First-principles data

At the PET-OMAD-S (machine-learned potential) level, ordered Sn0.25Si0.25Ge0.5 (I-42d) ((001) plane strained biaxially by +3%, remaining dimensions unchanged) shows an E(ε) − E(0) of 17.58 meV per atom and an average in-plane stress (tensile positive) of 3.575 GPa.
At the WC level, CaMgNH (I-4m2) shows a hole conductivity effective mass (directional harmonic mean) of 0.992 mₑ.
At the DFT-LDA level, BiNiO3 (R3c) (AFM stacking of FM (0001) layers) shows a computed Eg of 0.00 eV. Experiment gives BiNiO3 (triclinic distorted perovskite, P-1) a band gap of 1.1 eV (powder, soft X-ray emission and absorption).
According to DFT (PBEsol), a sheet of Mn2GeO2 has an E_vac − EF of 4.65 eV.
According to r2SCAN meta-GGA, InAlNAs (Pmm2) has a density of electronic states g(E) within roughly 0.2 eV on either side of the Fermi level of 0.219 states/eV per atom and a mean magnitude of the group velocity on the Fermi surface of 6.645 10⁵ m/s.
According to DFT (PBE), cubic perovskite BaFeO3 (under biaxial strain of +1% in the (001) plane) has a density of electronic states g(E) within roughly 0.2 eV on either side of the Fermi level of 0.229 states/eV per atom, a spin polarisation in the vicinity of the Fermi level of -21.67 %, a largest atomic spin magnetic moment of 2.861 Bohr magnetons, an E(ε) − E(0) of 1.797 meV per atom and an average in-plane stress (tensile positive) of 2.255 GPa.
According to PBE+D3(BJ), GeSc2Se2Te2 (R3m) (at 2 GPa) has a density of electronic states g(E) within roughly 0.2 eV on either side of the Fermi level of 0.841 states/eV per atom.
According to DFT (PBE), Co2RhNiP2 (P-62m) (-1% axial strain in the [0001] direction) (remark: doubtful) has a density of electronic states g(E) within roughly 0.4 eV on either side of the Fermi level of 0.797 states/eV per atom and a spin polarisation in the vicinity of the Fermi level of -39.14 %.
At the DFT (PBE) level, LaAs2FeO6 (R3) (in the LaSb2FeO6 lattice) shows a computed Eg of 1.33 eV.
According to r2SCAN meta-GGA, BaPt5 (P6/mmm) (under biaxial strain of -0.5% in the (0001) plane) has a density of electronic states g(E) within roughly 0.2 eV on either side of the Fermi level of 0.567 states/eV per atom, an E(ε) − E(0) of 0.802 meV per atom and an average in-plane stress (tensile positive) of -1.141 GPa.
According to LDA (VWN), ordered Sc0.5Ga0.5N (P3m1) has a computed minimum direct band gap of 2.295 eV.
According to DFT (PBEsol), BaZrO3 (I4/mcm) (-0.5% axial strain in the [001] direction) (remark: doubtful) has a distance from barium to the furthest atom in its first coordination sphere of 3.047 angstrom.
At the optB88-vdW level, TiCoSi (Pnma) (-3% uniaxial strain along [010]) (remark: doubtful: the average over energy may be far from the value at the Fermi level itself, and can even change the other way) shows a density of electronic states g(E) within roughly 0.4 eV on either side of the Fermi level of 0.815 states/eV per atom.
According to DFT (PBEsol), ordered Sn0.25Si0.75O2 (Immm) (under biaxial strain of +3% in the (010) plane) has a distance from silicon to the furthest atom in its first coordination sphere of 2.046 angstrom.
According to AM05, smithsonite (ZnCO3) (R-3c) has a computed minimum direct band gap of 4.785 eV.
According to PET-OMat-S (machine-learned potential), CsCl-type TiRh (remark: doubtful: the cell is unstable against strain in DFT) has an elastic modulus C11 of 107.0 GPa, an elastic modulus C12 of 215.7 GPa and an elastic modulus C44 of 49.93 GPa.
At the DFT (PBE) level, In2GaP3 (Imm2) shows an average electron effective mass of 0.08 mₑ.
According to SevenNet-0 (machine-learned potential), Sc2InBN4 (P4/mmm) has a ΔHf of -0.56 eV/atom.
At the DFT (PBE) level, Cu5NiSn2 (Pm) (+1.6% axial strain in the [001] direction) shows a computed Eg of 0.00 eV.
At the WC level, a sheet of SnSeTe (in the WSeTe lattice) (remark: doubtful) shows an E_vac − EF of 5.45 eV.
According to MACE-MPA-0 (machine-learned potential), AgGaOSe (R3m) (remark: without LO-TO splitting) has a highest phonon wavenumber at q = 0 (without LO–TO splitting) of 325 cm^-1.
According to PET-OMat-S (machine-learned potential), Ti2NbN3 (P-3m1) has a B0 of 270 GPa.
At the DFT (PBE) level, ordered CdS0.75Se0.25 (P3m1) shows an average volume per atom of 26.8 Å³ per atom.
At the HSE03 level, 1T-HfSe2 shows a computed minimum direct band gap of 2.034 eV. In experiments on it, the smallest direct gap is 2.02 eV (1T, reflectivity).